In4NPAs2 in Pm; DFT-PBE (remark: without LO-TO splitting); highest-frequency Γ mode without LO–TO splitting 459 cm-1
Ti$_2$CSn in P6$_3$/mmc, #194, lattice parameters set to Hf$_2$CSn values; DFT-PBE; DOS near E$_F$ (about ±0.2 eV) 0.652 states/eV per atom
Ag$_3$Sb$_3$Bi$_2$ in Pm, #6, at 1.5 gigapascals; DFT-PBEsol; volume per atom 23.9 A^3/atom
VGaRb$_4$F$_{12}$ in P$\bar{3}$m1, #164, -1.5% uniaxial strain parallel to [0001]; DFT-PBEsol; lattice parameter along the a axis 5.923 Å; calculated density 3.761 g/cm^3; mean NN distance 2.048 Å; min. Rb–1NN distance 2.676 Å; longest Rb bond length in the first coordination shell 2.965 Å; average Poisson strain 0.171 %
SnGeSi$_8$C$_{10}$ in Pm, #6; DFT-PBEsol; harmonic mean of the directional hole effective masses 0.604 m_0
ThCr2Si2-type BaRu2As2 in I4/mmm; MACE-MPA-0 (machine-learned potential); ΔH$_f$ -0.71 eV atom⁻¹
BiSbS$_3$, ultrathin sheet, lattice parameters set to BiSbSe$_3$ values; DFT-PBE (remark: doubtful); IP 6.25 eV
TaSiGe in F222, #22; DFT (LDA); DOS near E$_F$ (about ±0.2 eV) 0.279 states/eV per atom
Zn$_2$CdMgO$_4$ in Imm2, #44; MACE-MPA-0 (machine-learned potential) (remark: doubtful: it relaxed to a cell whose proportions differ from the given one's by over 8%); compression modulus 100 GPa
Cr$_2$SSe in P3m1, #156; SevenNet-0 (machine-learned potential); ΔH$_f$ -0.34 eV atom⁻¹
Heusler SnCuNi$_2$; DFT-PBE; calculated density 9.252 g/cm^3; mean NN distance 2.595 Å; lattice parameter along the a axis 5.992 Å; mean Cu-site bond distance (CN = 8) 2.595 Å; vs lab value: a = 5.932 Å (diffraction)
Ga$_2$CuInO$_4$ in P$\bar{6}$m2, #187; DFT-r2SCAN (remark: doubtful: the gap is so narrow that the bands may be crossed or inverted); calculated bandgap energy 0.11 eV
AlGa$_6$In$_3$Gd in R$\bar{3}$c, #167; PBE+U; net magnetic moment μ 0.00 μ_B/atom
VHfSe$_4$ in P2/m, #10, under biaxial strain of +1.5% in the (100) plane; DFT-PBEsol; net magnetic moment μ 0.19 μ_B/atom
Ni$_2$Pt$_2$GeSi$_3$ in Pm, #6; PW91 (remark: doubtful: it includes the strain energy of another functional's geometry); ΔH$_f$ -0.50 eV atom⁻¹
In$_2$GeSiO$_7$ in Cm, #8, under biaxial strain of +1% in the (010) plane; RPBE+D3; calculated bandgap energy 2.61 eV
Ga$_2$SnO$_4$ in Ama2, #40; HSE06@PBE; calculated bandgap energy 4.06 eV
pyrochlore Mn$_2$Y$_2$O$_7$, under biaxial strain of -0.75% in the (001) plane; DFT-PBEsol; largest single-site spin moment (m$_{max}$) 2.767 μ_B; strain energy E$_s$ 1.636 meV per atom; average in-plane stress (σ$_{xx}$ + σ$_{yy}$)/2 (tensile > 0) -2.941 GPa
Mn$_3$Pr$_2$Ge$_4$ in P2$_1$/c, #14; DFT-PBE; volume per atom 19.2 A^3/atom
Ba$_3$CaO$_8$ in R$\bar{3}$, #148; DFT (LDA); conduction-band effective mass 0.70 m_0
TiZr$_2$Nb$_2$N$_5$ in R$\bar{3}$m, #166, lattice parameters set to Hf$_2$Zr$_2$TiN$_5$ values; DFT-PBEsol; mean NN distance 2.221 Å; mean Nb-site bond distance (CN = 6) 2.228 Å
SnGeSe$_2$ in R$\bar{3}$m, #166, -0.75% uniaxial strain parallel to [1$\bar{1}$00]; DFT-PBE; strain energy E$_s$ 0.316 meV per atom; σ$_{uniaxial}$ (tensile > 0) -0.528 GPa
W$_2$Te$_3$S, ultrathin sheet, under an in-plane biaxial strain of +1.5%; DFT-r2SCAN (remark: doubtful); IP 5.24 eV
ZrGeSi$_4$N$_8$ in I$\bar{4}$, #82; GFN1-xTB (tight binding); G$_{VRH}$ 51.56 GPa; VRH Young's modulus 141.1 GPa; single-crystal elastic constant C11 231.4 GPa; single-crystal elastic constant C12 174.2 GPa; single-crystal elastic constant C13 151.8 GPa